Simulation summary

| formula | symmetry | case | functional | remark | result | measured |
|---|---|---|---|---|---|---|
| MoSi2C3 | P3m1 | - | PET-OMat-S (machine-learned potential) | - | elastic constant C44 84.35 GPa; Poisson's ratio (Hill) 0.285; longitudinal wave speed c_L in a polycrystal 8.583 km s⁻¹; transverse wave speed c_T in a polycrystalline solid 4.704 km s⁻¹; Debye temperature Θ_D from the average sound velocity 697.1 K | - |
| BaAg2SiS4 | I-42m | - | GGA-PBEsol | - | enthalpy of formation -0.9 eV atom⁻¹ | - |
| BaSrBi2O2Te3 | Cm | - | HSE06 | - | ρ_calc 6.541 g cm⁻³; mean NN distance 2.532 Å; a-axis lattice constant 14.77 Å; lattice parameter b 4.338 Å; c-axis lattice parameter 9.894 Å; cell angle beta (conventional cell) 122.1 ° | - |
| B3 ZnO | - | -2.4% uniaxial strain along [001] | HSE06 | - | lowest Γ-point phonon frequency excluding acoustic modes (imaginary reported as negative) 378.9 1/cm | - |
| Sr3Ti2SnO9 | P-3m1 | -3.6% uniaxial strain along [11-20], other dimensions held | GW (G0W0 from r2SCAN) | - | computed band gap 4.5 eV | - |
| BaZnGa2Ge | I-4m2 | - | HSE06 | - | computed band gap 0.0 eV | - |
| Ta3Mn2 | R-3m | - | OFR2 | - | electronic density of states near the Fermi level (within about 0.2 eV) 0.535 states/eV per atom | - |
| KSnH | Ama2 | -1% biaxial strain in the (001) plane | LDA | - | strain energy per atom 0.680 meV/atom; mean biaxial stress (tension positive) -0.439 GPa | - |
| Ruddlesden–Popper Sr3Ti2O7 | I4/mmm | -0.8% biaxial strain in the (001) plane | GGA-PBEsol | - | V/N 13 A^3/atom | unstrained Sr3Ti2O7 (I4/mmm): volume = 12.92 Å³/atom (diffraction) |
| HfZrO4 | P21/m | - | PET-OMAD-S (machine-learned potential) | without LO-TO splitting | ω_max(Γ) 685 1/cm | - |
| TaRuAs | F-43m | +3% biaxial strain in the (111) plane | B3PW91 | - | computed lowest direct band-gap energy E_dir 1.560 eV | - |
| NaMgBiO4 | I-4 | at 20 GPa | PET-OMat-S (machine-learned potential) | - | V/N 12 A^3/atom | - |
| scheelite-type BaMoO4 | - | +0.75% biaxial strain in the (001) plane | GGA-PBEsol | - | V/N 16 A^3/atom | unstrained BaMoO4 (I41/a): volume = 16.67 Å³/atom (298 K, diffraction) |
| Mg2Hg3Zn3Te8 | P3m1 | - | MS0 | - | computed lowest direct band-gap energy E_dir 0.211 eV | - |
| CaPtGe | Imm2 | at 1.5 GPa | optPBE-vdW | - | computed band gap 0.0 eV | - |
| Pd2Al | C2/m | - | r2SCAN+SOC | - | electronic density of states near the Fermi level (within about 0.2 eV) 0.339 states/eV per atom | - |